PET-OMat-S (machine-learned potential) run on tetragonal Hf1 N4 Zr2 [I-42d] finished: formation energy = -1.50 eV atom⁻¹
DFT (PBE) run on InAlO3 [C2/m] finished: mean clamped-ion dielectric constant = 3.700, directionally averaged long-wavelength refractive index = 1.924
DFT (PBE) run on Nb1 O4 Ti1, (100)-cut slab, ~10 Å slab cut parallel to {110} of the tetragonal parent structure, with Se occupying the outermost O sites finished: total magnetic moment per atom = 0.10 μ_B/atom
PBE+D3(BJ) run on P-Cu2WS4, isolated sheet, 4-layer finished: E_vac − E_CBM = 4.28 eV
DFT (PBE) run on monoclinic Al2 As1 Ga2 N1 P2 [Cm] finished: volumetric mass density = 3.873 g/cm3, ⟨d_NN⟩ = 2.139 Å, unit-cell parameter a = 10.43 Å, cell length b = 7.523 Å, lattice parameter c = 7.524 Å, lattice angle β of the conventional cell = 90.17 deg
MACE-MPA-0 (machine-learned potential) run on zinc-blende AlAs finished: speed of sound (longitudinal, polycrystalline) = 6.054 km/s, aggregate shear-wave velocity V_S = 3.123 km/s, θ_D from the mean sound velocity = 364.1 K [experiment: longitudinal speed of sound = 5.7 km/s (approximate, derived from GaAs/AlAs superlattice line frequencies with elastic model, along growth axis, Raman folded acoustic phonons), Debye temperature = 417 K (sphalerite)]
DFT (r2SCAN) run on In2AlN2P [Cm] finished: volume = 16.9 Å3/atom
DFT (PBE) run on orthorhombic Nb1 W1 [Cmmm] finished: volume = 16.9 Å3/atom
rVV10 run on monoclinic ordered GaSe0.75S0.25 [Cm], isolated sheet, 1 layer thick (remark: doubtful) finished: orientationally averaged effective hole mass (harmonic average) = 2.684 m₀
r²SCAN+D3(BJ) run on trigonal S2 Se2 V1 W1 [P3m1], substitutional N on the S site (N_S) (next to 3 W), 1/8 substitution finished: unit-cell parameter a = 3.226 Å, lattice parameter c = 12.50 Å, avg. dopant–NN distance (3 neighbors) = 2.003 Å, ΔV/V (per-atom volumes) = -1.134 %
DFT (r2SCAN) run on tetragonal C4 Hf1 Nb2 Ta1 [P4mm], neutral missing Nb atom (V_Nb) (site 1 of 2), 32-atom supercell, elemental reference states finished: formation energy = 4.70 eV
PET-OMat-S+D3(BJ) (machine-learned potential) run on monoclinic ordered Hf0.5Zr0.5SSe [Cm] finished: volume = 23.0 Å3/atom
DFT (PBE) run on LaMnSi2 [Cmcm] finished: volume = 18.6 Å3/atom [experiment: volume = 18.86 Å³/atom (293 K, diffraction)]
SevenNet-0 (machine-learned potential) run on trigonal ordered SnSi1.5Ge0.5C2 [P3m1] finished: volume = 14.5 Å3/atom
SCAN run on rhombohedral Pb1 Si3 [R3m], substitutional As on the Si site (As_Si) (next to 3 Pb and 1 Si), 8.33% As substitution finished: near-Fermi-level density of states (DOS, window half-width ≈ 0.4 eV) = 0.215 states/eV per atom
PBE+D4 run on orthorhombic Au2 O3 [Fdd2], (010) surface, 6.4 Å thick layer (remark: doubtful: it includes the strain energy of another functional's geometry) finished: surface energy γ = 1.40 J/m²